DFT results

According to PBEsol+SOC, alpha-magnesium antimonide has a C44 of 17.32 GPa, a ν (Hill average) of 0.322, a polycrystalline longitudinal sound velocity of 4.111 km/s, a S-wave velocity of the polycrystalline material of 2.107 km/s and a θ_D from the mean sound velocity of 237.9 K. In experiments on it, the longitudinal speed of sound is 3.794 km/s (polycrystal, resonant ultrasound spectroscopy), the transverse speed of sound is 1.98 km/s and the Debye temperature is 241 K (single crystal, calorimetric, T^3 term of low-temperature heat capacity).

According to MACE-MPA-0 (machine-learned potential), Sc2LaAlO6 in R3 has a C44 of 53.34 GPa, a ν (Hill average) of 0.318, a polycrystalline longitudinal sound velocity of 6.930 km/s, a S-wave velocity of the polycrystalline material of 3.582 km/s and a θ_D from the mean sound velocity of 518.0 K.

According to PET-OMAD-S (machine-learned potential), Sn3Ge3Si2 in P3m1 has a C44 of 22.83 GPa.

According to PET-OMAD-S (machine-learned potential), Hf2Zr3C5 in R-3m has a C44 of 174.5 GPa.

According to PET-OMat-S (machine-learned potential), FeNi9 in P-6m2 has a C44 of 59.35 GPa.

At the PET-OMat-S (machine-learned potential) level, BaHfAu4Al4 in P4mm shows a C44 of 22.21 GPa, a ν (Hill average) of 0.381, a polycrystalline longitudinal sound velocity of 3.345 km/s, a S-wave velocity of the polycrystalline material of 1.467 km/s and a θ_D from the mean sound velocity of 179.8 K.

According to MACE-MPA-0 (machine-learned potential), Mg3GaAlO6 in R3m has a C44 of 52.37 GPa, a ν (Hill average) of 0.369, a polycrystalline longitudinal sound velocity of 7.574 km/s, a S-wave velocity of the polycrystalline material of 3.446 km/s and a θ_D from the mean sound velocity of 515.8 K.

At the GFN1-xTB (tight binding) level, InGa2As3 in P3m1 shows a C44 of 20.10 GPa, a ν (Hill average) of 0.325, a H_V (empirical estimate) of 3.540 GPa, a polycrystalline longitudinal sound velocity of 4.093 km/s, a S-wave velocity of the polycrystalline material of 2.084 km/s and a θ_D from the mean sound velocity of 239.2 K.

At the SevenNet-0 (machine-learned potential) level, Sr2NbSnO6 in P4/mmm shows a C44 of 52.73 GPa.

According to PET-OMat-S (machine-learned potential), HfZrVN3 in P3m1 has a C44 of 167.1 GPa, a highest Γ-point phonon frequency of the simulation cell of 546.1 cm^-1, a ν (Hill average) of 0.262, a polycrystalline longitudinal sound velocity of 6.679 km/s, a S-wave velocity of the polycrystalline material of 3.794 km/s and a θ_D from the mean sound velocity of 565.2 K.

At the revPBE level, Pt in Fm-3m shows a C44 of 67.68 GPa. When it is measured, the C44 is 76.5 GPa (single crystal, 300 K).

At the PET-MAD-S 1.6 (machine-learned potential) level, CaAl2Si2-type BaCd2As2 in P-3m1 shows a C44 of 24.26 GPa, a ν (Hill average) of 0.260, a polycrystalline longitudinal sound velocity of 3.716 km/s, a S-wave velocity of the polycrystalline material of 2.116 km/s and a θ_D from the mean sound velocity of 231.5 K.

At the PBE level, Au in Fm-3m shows a C44 of 39.36 GPa, a ν (Hill average) of 0.421, a polycrystalline longitudinal sound velocity of 3.103 km/s, a S-wave velocity of the polycrystalline material of 1.148 km/s and a θ_D from the mean sound velocity of 147.5 K. Measurements on it find a C44 of 42.4 GPa (cubic, single crystal, 298 K, adiabatic), a Poisson's ratio of 0.42, a longitudinal speed of sound of 3240 m/s (293 K, hard-drawn), a transverse speed of sound of 1200 m/s (293 K, hard-drawn) and a Debye temperature of 155 K (single crystal, from elastic constants, from literature single-crystal elastic constants).

At the PET-OMAD-S (machine-learned potential) level, ZrTa5C6 in P-3m1 shows a C44 of 210.4 GPa.

At the PET-OMAD-S (machine-learned potential) level, SnSi4C5 in P3m1 shows a C44 of 116.5 GPa.

At the MACE-MPA-0 (machine-learned potential) level, Cd3SSeTe in P3m1 shows a C44 of 11.75 GPa, a ν (Hill average) of 0.346, a polycrystalline longitudinal sound velocity of 3.344 km/s, a S-wave velocity of the polycrystalline material of 1.622 km/s and a θ_D from the mean sound velocity of 172.8 K.